First-principles data

We ran GGA-PBE on B1 ScN and found that its bulk modulus is 197 GPa. Experiment gives it a bulk modulus of 221 GPa (powder, synchrotron XRD in a diamond anvil cell to 53.9 GPa).
We ran SevenNet-l3i5 (machine-learned potential) on SnGeS3Se (space group P1, triclinic) and found that its bulk modulus is 13 GPa.
When LuIn3 (space group Pm-3m, cubic) is calculated with r²SCAN+SOC, the bulk modulus is 62 GPa.
When Cr3AlN (space group Pm-3m, cubic) is calculated with GGA-PBEsol, the bulk modulus is 257 GPa.
We ran GGA-PBE on NbTe4 (space group P4/mcc, tetragonal) and found that its bulk modulus is 33 GPa.
When Fe5NiTe6 (space group P-3m1, trigonal) is calculated with PET-OMat-S (machine-learned potential), the bulk modulus is 35 GPa.
When half-Heusler ScPdSb is calculated with GGA-PBE, the bulk modulus is 99 GPa.
We ran PET-OMat-S (machine-learned potential) on AgCu2Sn (space group P-6m2, hexagonal) and found that its bulk modulus is 86 GPa.
When Si3N2P2 (space group P21/m) is calculated with PET-OMat-S (machine-learned potential), the bulk modulus is 99 GPa.
When Pb2GeSi5 (space group Cm) is calculated with PET-OMat-S (machine-learned potential), the bulk modulus is 58 GPa.
When Al2SiGeO7 (space group Cm) is calculated with MACE-MPA-0+D3(BJ) (machine-learned potential), the bulk modulus is 169 GPa.
When ReWMo2S8 (space group P-6m2) is calculated with GFN1-xTB (tight binding) (remark: doubtful: it relaxed to a cell whose proportions differ from the given one's by over 8%), the bulk modulus is 57 GPa.
When V2Mo2O11 (space group R-3m, rhombohedral) is calculated with PBE+D3(BJ), the bulk modulus is 57 GPa.
We ran Stillinger-Weber (force field) on ordered ZnTe0.5Se0.5 (space group P3m1, trigonal) and found that its bulk modulus is 74 GPa.
When SiO2 (space group I41/amd) is calculated with GGA-PBE, the bulk modulus is 222 GPa. In the lab, SiO2 (rutile type, P42/mnm) shows a bulk modulus of 306 GPa (single crystal, Brillouin scattering).
When Hf5CAs4 (space group R-3m, rhombohedral) is calculated with MACE-MPA-0 (machine-learned potential), the bulk modulus is 146 GPa.
We ran SevenNet-l3i5 (machine-learned potential) on Ti2HfCN2 (space group P3m1, trigonal) and found that its bulk modulus is 261 GPa.
We ran PET-OMAD-S (machine-learned potential) on HfZrTiN3 (space group P-3m1, trigonal) (ordered, space group P-3m1, 33% unlike pairs) and found that its bulk modulus is 249 GPa.
When InGaAlSb3 (space group P3m1, trigonal) is calculated with PET-MAD-S 1.6 (machine-learned potential), the bulk modulus is 47 GPa.
We ran PET-OMat-S+D3(BJ) (machine-learned potential) on ordered Sc0.8In0.2N (space group I4/m, tetragonal) and found that its bulk modulus is 200 GPa.
When HfNbN2 (space group P3m1, trigonal) is calculated with MACE-MPA-0 (machine-learned potential) (remark: doubtful: it relaxed to a cell whose proportions differ from the given one's by over 8%), the bulk modulus is 203 GPa.
When rock-salt LaO is calculated with PW91, the bulk modulus is 125 GPa.
When Mg2ZnCl6 (space group C2/m, monoclinic) is calculated with PBE+D3(BJ), the bulk modulus is 23 GPa.
We ran PET-OMAD-S (machine-learned potential) on Pb2Si3C5 (space group R3m, rhombohedral) and found that its bulk modulus is 156 GPa.
When alpha-Ti is calculated with PET-OMat-S (machine-learned potential), the bulk modulus is 108 GPa. As measured, Ti (P63/mmc) has a bulk modulus of 106 GPa (298 K).
We ran PET-OMat-S (machine-learned potential) on InGa2Sb3 (space group P6_3mc, hexagonal) and found that its bulk modulus is 40 GPa.
We ran CHGNet 0.3.0 (machine-learned potential) on Ta (space group Im-3m, cubic) and found that its bulk modulus is 195 GPa. In the lab, it shows a bulk modulus of 200 GPa.
We ran PET-OMat-S (machine-learned potential) on ZrHfN2 (space group P-6m2) and found that its bulk modulus is 237 GPa.
When ordered ZnTe0.75Se0.25 (space group P-43m, cubic) is calculated with GGA-PBEsol, the bulk modulus is 53 GPa.
We ran GGA-PBEsol on Ag2GeO3 (space group Pmmn, orthorhombic) and found that its bulk modulus is 103 GPa.
When MgHg3S3Se (space group Pm, monoclinic) is calculated with PET-MAD-S 1.6 (machine-learned potential), the bulk modulus is 52 GPa.
When AuCl (space group P42/ncm) is calculated with r²SCAN+D3(BJ), the bulk modulus is 20 GPa.